First-principles data

| Crystal | Symmetry | experiment | Theory | Remark | Result |
|---|---|---|---|---|---|
| MgHfZn2 | R-3m | - | r2SCAN | the magnetic order is undecided | net magnetization 0.0 Bohr magnetons per atom |
| NbMnSi | F$\bar{4}$3m | NbMnSi (P-62m): volume = 14.07 Å³/atom (diffraction) | the learned potential PET-OMATPES, at its own relaxed structure and not DFT's | - | volume after relaxation with a machine learning potential 16.35 Å3/atom; E$_{f}$ (MLIP energies, MLIP-relaxed geometries) -0.082 eV per atom; machine-learned force field energy above the hull of competing phases at MLFF-optimised geometries 541 meV per atom |
| AlWO5 | C2221 | - | HSE06+D3 | - | mean atomic volume 11 Å3/atom |
| 3R-gallium monoselenide | - | GaSe (hexagonal, layered): density = 5.03 g/cm³ | vdW-DF-cx | - | crystal density 5.04 g/cm^3; energy relative to the most stable decomposition products -67 meV per atom |
| MgAu$_{3}$Al$_{5}$ | C2/c | - | r2SCAN | - | crystal density 7.46 g/cm^3; energy relative to the most stable decomposition products 20 meV per atom; cohesive energy per atom 3.79 eV per atom; total density of states (TDOS) at E$_{F}$ 0.31 per eV per atom |
| Th$_{3}$IrH$_{4}$O$_{4}$ | P4/mbm | - | r2SCAN+rVV10 | - | net magnetization 0.0 Bohr magnetons per atom |
| BiCuO$_{3}$ | R3c | - | r2SCAN+U | - | largest altermagnetic splitting between spin-up and spin-down bands 0.30 eV; mean altermagnetic band splitting 0.049 eV; stabilization energy of the best altermagnetic state over the best non-altermagnetic state 95.7 meV per magnetic atom |
| Sb$_{2}$Po$_{2}$Se | R$\bar{3}$m | - | r2SCAN+D4 | - | bulk modulus B$_{0}$ 32 GPa |
| YCuNiS$_{4}$ | Fmmm | - | r2SCAN+rVV10 | the magnetic order is undecided | maximum local magnetic moment 0.77 Bohr magnetons; saturation magnetic polarisation J$_{s}$ 0.08 T; modulus of the electron spin polarization P(E$_{F}$) 57 %; energetic preference for ferromagnetism over the lowest-lying alternative ordering 2 meV per magnetic atom |
| SrMn$_{3}$O$_{4}$ | Cm | - | r2SCAN+U | - | maximum local magnetic moment 4.03 Bohr magnetons; saturation magnetic polarisation J$_{s}$ 0.00 T; energetic preference for ferromagnetism over the lowest-lying alternative ordering -167 meV per magnetic atom |
| nickel disulphide | P2$_{1}$/c | NiS2 (Pa-3): volume = 15.33 Å³/atom (diffraction) | r2SCAN+rVV10 | - | mean atomic volume 16 Å3/atom |
| Ta2WO7 | Immm | - | r2SCAN+rVV10 | - | E$_{form}$ -2.6 eV per atom |
| LiMn$_{2}$N$_{3}$ | Cmc2$_{1}$ | - | r2SCAN | - | modulus of rigidity (G) 40 GPa; E-modulus 106 GPa |
| In$_{3}$C$_{2}$ | P2$_{1}$/m | - | r2SCAN | - | computed bandgap energy 0.0 eV |
| PbFe2O4 | P1 | - | HSE06 | - | computed bandgap energy 4.1 eV |
| Sn$_{5}$Te$_{4}$ | P4/nmm | - | r2SCAN+rVV10 | - | E$_{form}$ -0.2 eV per atom |